Simulation summary

Within PBE, a sheet of PtS2 (two layers, parallel, S over S) is found to have a calculated band gap of 1.3 eV.

Mn2CoNiSi2 (space group P-3m1) (m/n superlattice, m = 2, n = 2) was studied in RPBE, where its magnetic moment equals 0.8 Bohr magnetons per atom.

chalcopyrite zinc tin antimonide was studied in PET-MAD-S 1.6 (machine-learned potential), where its volume per atom equals 31 Å^3/atom.

In the lab, Li (Fm-3m) shows a volume of 21.35 Å³/atom (diffraction). Li (space group Fm-3m) was studied in r2SCAN+D4, where its volume per atom equals 20 Å^3/atom.

Within PET-OMat-S (machine-learned potential), MoWSi2C4 (space group P3m1) (m/n superlattice, m = 2, n = 2) is found to have a formation enthalpy of 0.3 eV atom⁻¹.

Within optB86b-vdW, Ti2CoRuPt2Cu2 (space group Pmmm) (m/n superlattice, m = 2, n = 2) (remark: doubtful) is found to have a density of states N(E) averaged over approximately EF ± 0.4 eV of 0.486 states/eV per atom.

Within LDA, VNbN2 (space group P-6m2) is found to have a density of states N(E) averaged over approximately EF ± 0.4 eV of 0.178 states/eV per atom.

Cd4SSe2Te (space group Pmmm) was studied in LDA, where its density of states N(E) averaged over approximately EF ± 0.4 eV equals 0.264 states/eV per atom, its GH equals 33.59 GPa, its Hill-averaged Young's modulus equals 87.48 GPa, its maximum zone-centre vibrational frequency of the computational cell equals 216.0 cm^-1, its Poisson's ratio from the Hill-averaged bulk and shear moduli equals 0.302 and its longitudinal sound speed in the polycrystalline material equals 4.090 km/s.